PBEsol predicts that tantala [Cmmm, #65] (+0.8% biaxial strain in the (001) plane) has an average volume per atom of 14.0 Å³/atom. Experiment gives unstrained Ta2O5 (Pmmm) a volume of 12.73 Å³/atom (diffraction). MACE-MPA-0 (machine-learned potential) predicts that Ta2Nb3C5 [Immm, #71] has a heat of formation of -0.59 eV atom⁻¹. AM05 gives defect chalcopyrite CdIn2Te4 [I-4] a heat of formation of -0.33 eV atom⁻¹. PBEsol predicts that copper [I4/mmm, #139] has a DOS within ~0.2 eV of E_F of 0.305 states/eV per atom and an average electron speed at the Fermi level of 10.88 10⁵ m/s. rev-vdW-DF2 predicts that AlB3N4 [Pmm2, #25] has an average volume per atom of 9.6 Å³/atom. MACE-MPA-0 (machine-learned potential) gives Pt3PdSi4 [Pm, #6] (-2% biaxial strain in the (010) plane) an average volume per atom of 14.9 Å³/atom. PBE gives Cd7S2Se5 [Immm, #71] a heat of formation of -0.48 eV atom⁻¹. PET-OMAD-S (machine-learned potential) gives Y2Sc2AlN5 [C2/m, #12] a softest optical mode frequency at q = 0 (negative if unstable) of -53.66 cm-1. PBE gives In4PAs3 [I-42m, #121] a G_VRH of 26.55 GPa, a modulus of elasticity (Hill average) of 67.88 GPa, a c11 of 74.40 GPa, a c12 of 39.27 GPa, a c13 of 39.46 GPa and a c33 of 74.37 GPa. PBE gives FeCoPtNi5 [P4/mmm] (+1.2% uniaxial strain along [110]) an average volume per atom of 11.7 Å³/atom. WC predicts that HfTi4NbC6 [P3m1, #156] has a DOS within ~0.4 eV of E_F of 0.212 states/eV per atom. PET-OMAD-S (machine-learned potential) predicts that TiPd2Zn [P4/mmm, #123] (+2% biaxial strain in the (001) plane) has an average volume per atom of 14.9 Å³/atom.